1. HfZr2NiIr2Al3 (space group Amm2): r²SCAN formation energy -0.91 eV per atom
2. Pb2(CN2)Cl2 (space group C2/m): r²SCAN formation energy -0.61 eV per atom
3. Rh4Sc3Si4 (space group Immm): r²SCAN formation energy -1.09 eV per atom
4. Ag2Br6Cs2Pd (space group C2/m): r2SCAN+rVV10 formation energy -1.03 eV per atom
5. B2Ba3Pt6Rh (space group R-3m): r²SCAN formation energy -0.68 eV per atom
6. Gd7Rh3 (space group P63mc): r²SCAN formation energy -0.56 eV per atom
7. CsGeSbTe3 (space group P21/m): r2SCAN+rVV10 formation energy -0.45 eV per atom
8. CuO8Pu2Zn (space group Cmmm): r²SCAN formation energy -2.13 eV per atom
9. Fe2Rh9Ru (space group P4/mmm): r²SCAN formation energy -0.06 eV per atom
10. CuKO (space group I4/mmm): r²SCAN formation energy -1.09 eV per atom
11. CrPd3S4 (space group P-43m): r²SCAN formation energy -0.40 eV per atom
12. BaPd2SnSb (space group P4/nmm): r²SCAN formation energy -0.79 eV per atom
13. In3Mg2Sr3 (space group Immm): r²SCAN formation energy -0.36 eV per atom
14. As2CaCdCs2 (space group P-4m2): r2SCAN+rVV10 formation energy -0.87 eV per atom
15. Cs3F6Gd (space group I4/m): r²SCAN formation energy -3.51 eV per atom
16. La6Mg2ON (space group Fm-3m): r2SCAN+rVV10 formation energy -1.04 eV per atom
17. WNi12Ga3 (space group P4/mmm): r²SCAN formation energy -0.24 eV per atom
18. CoEuGe2Mn (space group I-4m2): r²SCAN formation energy -0.48 eV per atom
19. B4Fe4Y (space group P42/n): r²SCAN formation energy -0.35 eV per atom
20. Se5SiY7 (space group Cmcm): r²SCAN formation energy -1.70 eV per atom
21. AuPd2V (space group P4/mmm): r²SCAN formation energy -0.23 eV per atom
22. InPt2Sr8 (space group C2/m): r²SCAN formation energy -0.45 eV per atom
23. MnNi2PdPt (space group P21/m): r²SCAN formation energy -0.23 eV per atom
24. Cs2CaVCl6 (space group Fm-3m): r2SCAN+U+rVV10 formation energy -2.29 eV per atom
25. GaZn2 (space group Fd-3m): r²SCAN formation energy 0.14 eV per atom
26. CaY2Zn2 (space group P4/mbm): r²SCAN formation energy -0.23 eV per atom
27. Bi4O3Sr10 (space group I4/mmm): r2SCAN+rVV10 formation energy -1.71 eV per atom
28. W5Sb4 (space group I4/m): r²SCAN formation energy 0.38 eV per atom
29. RbSb (space group P212121): r2SCAN+rVV10 formation energy -0.57 eV per atom [experiment: formation enthalpy -100 kJ/mol (298.15 K, National Bureau of Standards selected value)]
30. Al3C3Hf4Ti2 (space group C2/c): r²SCAN formation energy -0.77 eV per atom
31. Ce2In (space group P63/mmc): r²SCAN formation energy -0.42 eV per atom
32. Al3CoTa2 (space group P63/mmc): r²SCAN formation energy -0.44 eV per atom